Simulation summary

We ran PBE+SOC on cubic perovskite LaAlO₃ ((111) in-plane biaxial strain of +2%) and found that its theoretical energy band gap is 3.34 eV. Experimentally, unstrained LaAlO3 (R-3c) has a band gap of 5.6 eV (single crystal, optical measurement).
When ScInN₂ (P3m1) (-3% biaxial strain in (0001), no Poisson relaxation) is calculated with HSEsol, the theoretical smallest direct gap is 2.678 eV.